Simulation summary

FeSi-type RuSi (P2$_{1}$3) | DFT-HSE06 | computed band gap 0.75 eV [measured: band gap = 0.26 eV (electrical transport)]
Ba$_{2}$CaO$_{6}$U (Fm$\bar{3}$m) | DFT-HSE06 | computed band gap 4.16 eV
BiFe$_{2}$O$_{5}$Rb (Cmc2$_{1}$) | r²SCAN+rVV10 | computed band gap 2.59 eV
Co$_{2}$Mg (Fd$\bar{3}$m) | DFT-PBE | computed band gap 0.00 eV
CaEuBe2O4 (I-4) | DFT-r2SCAN | computed band gap 1.44 eV
Ru$_{4}$ScSi$_{3}$ (P4/mmm) | DFT-r2SCAN | computed band gap 0.00 eV
CsMnO4 (I41/amd) | DFT-PBE | computed band gap 2.10 eV
MnKO2 (P2_1/m) | DFT-HSE06 | computed band gap 4.03 eV
Ba2YNbO6 (Fm-3m) | DFT-HSE06 | computed band gap 4.50 eV [measured: band gap = 3.8 eV (powder, diffuse reflectance)]
CaCo$_{4}$Cu$_{3}$O$_{12}$ (Im$\bar{3}$) | r²SCAN+U | computed band gap 0.00 eV
Pa3O5Cl5 (Amm2) | r²SCAN+rVV10 | computed band gap 2.74 eV
Bi$_{2}$La$_{3}$Si (C2/m) | DFT-r2SCAN | computed band gap 0.00 eV
NiSiSr$_{2}$ (C2/m), treated as non-magnetic | DFT-r2SCAN | computed band gap 0.00 eV
hexagonal antiperovskite Ba3SbN (P63/mmc) | DFT-HSE06 | computed band gap 1.43 eV
Al$_{2}$MgSe$_{4}$ (P3m1) | HSEsol | computed band gap 0.11 eV
Cu$_{4}$RhZn$_{2}$ (R$\bar{3}$m) | DFT-r2SCAN | computed band gap 0.00 eV
IrSi$_{4}$Zr$_{4}$ (C2/m) | DFT-r2SCAN | computed band gap 0.00 eV
HfO$_{5}$TeZr$_{2}$ (P$\bar{3}$m1) | DFT-HSE06 | computed band gap 0.56 eV
Br$_{2}$Cl$_{3}$PtRb$_{2}$ (I4/mmm) | DFT-HSE06 | computed band gap 0.00 eV
CrGdS$_{3}$ (Pnma) | DFT-PBE | computed band gap 0.47 eV
B$_{4}$CaIr$_{4}$ (P4$_{2}$/n) | DFT-PBE | computed band gap 0.00 eV
KScW2O8 (P2/c) | DFT-r2SCAN | computed band gap 3.63 eV
BaMgSe$_{6}$Zr$_{2}$ (P$\bar{3}$1m) | r²SCAN+rVV10 | computed band gap 1.36 eV
B2PN (I-42d) | DFT-r2SCAN | computed band gap 2.71 eV